Simulation summary

When Cu2GaVSe4 in I-4 (on the lattice of Cu2GaAlSe4) is calculated with r2SCAN, the maximum local spin moment is 1.777 μB.

When Cu2SnPd in P-6m2 is calculated with PBE (remark: doubtful), the mean Fermi speed is 6.770 10⁵ m/s.

We ran PBEsol on Hf3N4 in Fd-3m (remark: doubtful) and found that its static relative permittivity is 58. In experiments on Hf3N4 (amorphous), the static permittivity is 30 (film, grown by atomic layer deposition).

When lanthanum nickel vanadium oxide (LaNi2VO7) in No. 59 is calculated with PBE+U, the maximum local spin moment is 1.800 μB.

We ran r2SCAN on magnesium zinc oxide (MgZnO2) in No. 8 (uniaxially strained by +4.5% along [001]) (remark: doubtful: it includes the strain energy of another functional's geometry) and found that its E_strain is 14.89 meV per atom.

When MgLiSn in F-43m is calculated with PW91, the average DOS within approximately ±0.2 eV of the Fermi level is 0.450 states/eV per atom and the mean Fermi speed is 8.182 10⁵ m/s.

When WNbS2Te2 in No. 156 (uniaxially strained by -2% along [11-20]) is calculated with rVV10, the mean atomic volume is 23 Å³ per atom.

We ran revPBE+D3(BJ)+SOC on silver mercury nitride (AgHgN) in No. 187 and found that its mean atomic volume is 19 Å³ per atom.

We ran PBE on manganese nickel sulfide (MnNiS2) in No. 227 (remark: doubtful) and found that its magnetic moment per atom is 0.8 μ_B/atom.

We ran PBEsol+D3 on post-perovskite sodium magnesium fluoride (relaxed from Cmc2_1) and found that its mean atomic volume is 11 Å³ per atom. Measurements on NaMgF3 (Pnma) find a volume of 11.31 Å³/atom (diffraction).

We ran rVV10 on tantalum zirconium sulfide (TaZrS4) in No. 187 and found that its average DOS within approximately ±0.2 eV of the Fermi level is 0.465 states/eV per atom.

When ZrNbMo2 intermetallic in No. 10 is calculated with r2SCAN, the average DOS within approximately ±0.2 eV of the Fermi level is 1.054 states/eV per atom.

We ran HSE06@PBE on Ge3Si3N8 in No. 174 (biaxially strained by +0.5% in the (0001) plane) and found that its computed lowest direct bandgap is 4.391 eV.

When tungsten molybdenum sulfide (WMoS6) in No. 38 is calculated with vdW-DF-cx, the computed band-gap energy is 0.0 eV.

When MnCoPtNi in Pmm2 (+1% biaxial strain in the (100) plane) is calculated with PBEsol, the mean atomic volume is 12 Å³ per atom.

When a sheet of SnCdSe2 (+3% uniaxial strain along a shortest lattice vector, other dimensions held) is calculated with HSE06@PBE (remark: doubtful), the E_vac − E_CBM is 4.0 eV.

When NiSnP2O8 in No. 12 is calculated with LDA, the E_form is -2.0 eV atom⁻¹.

We ran mBJ on HfSnGe2O8 in No. 35 and found that its average electron effective mass is 0.36 m0.

We ran rev-vdW-DF2 on Nb2S2TeSe in No. 160 (biaxially strained by +1.5% in the (0001) plane) and found that its average DOS within approximately ±0.4 eV of the Fermi level is 0.741 states/eV per atom.

When NaCl-type cerium nitride is calculated with PBEsol (remark: without LO-TO splitting), the ω_max(Γ) is 315 cm⁻¹.

We ran rev-vdW-DF2 on cubic strontium titanate (uniaxially strained by +1% along [111]) and found that its mean atomic volume is 12 Å³ per atom. In experiments on unstrained SrTiO3 (Pm-3m), the volume is 11.85 Å³/atom (diffraction).

When Sn4SiGe3 in No. 156 is calculated with AM05 (remark: doubtful), the average DOS within approximately ±0.2 eV of the Fermi level is 0.034 states/eV per atom.

We ran WC on a two-dimensional crystal of HfSSe and found that its E_vac − E_CBM is 5.3 eV.

We ran PBEsol on Au3Ag3Sn2 in Pm (remark: doubtful) and found that its average DOS within approximately ±0.2 eV of the Fermi level is 0.312 states/eV per atom.

When beta-GaS in P63/mmc (+1.5% biaxial strain in the (0001) plane) is calculated with LDA, the mean atomic volume is 21 Å³ per atom. When unstrained GaS (P63/mmc) is measured, the volume is 21.57 Å³/atom (diffraction).

When ZrTaNb2N4 in P3m1 is calculated with r2SCAN, the average DOS within approximately ±0.2 eV of the Fermi level is 0.213 states/eV per atom.

When WC-type molybdenum mononitride is calculated with r2SCAN, the E_form is -0.4 eV atom⁻¹. In the lab, MoN (phase not stated) shows a formation enthalpy of -70 kJ/mol.

We ran PBE+U on Eu12Co6In intermetallic in No. 204 and found that its magnetic moment per atom is 4.3 μ_B/atom.

We ran PBE on tantalum tungsten carbide (TaWC2) in No. 123 and found that its computed band-gap energy is 0.0 eV.

We ran LDA on W3MoS4Te4 in No. 6 (remark: doubtful: it includes the strain energy of another functional's geometry) and found that its E_form is -0.5 eV atom⁻¹.

We ran MACE-MPA-0 (machine-learned potential) on Ge2SnSiO8 in No. 71 (biaxially strained by -2.4% in the (010) plane) and found that its E_strain is 22.23 meV per atom and its mean in-plane stress σ∥ (positive = tensile) is -15.58 GPa.

We ran PBEsol on GeSi2N4 in P21/m (-1% uniaxial strain along [010]) and found that its hole conductivity effective mass (directional harmonic mean) is 1.234 m0, its E_strain is 1.599 meV per atom and its σ_uniaxial (tensile > 0) is -4.642 GPa.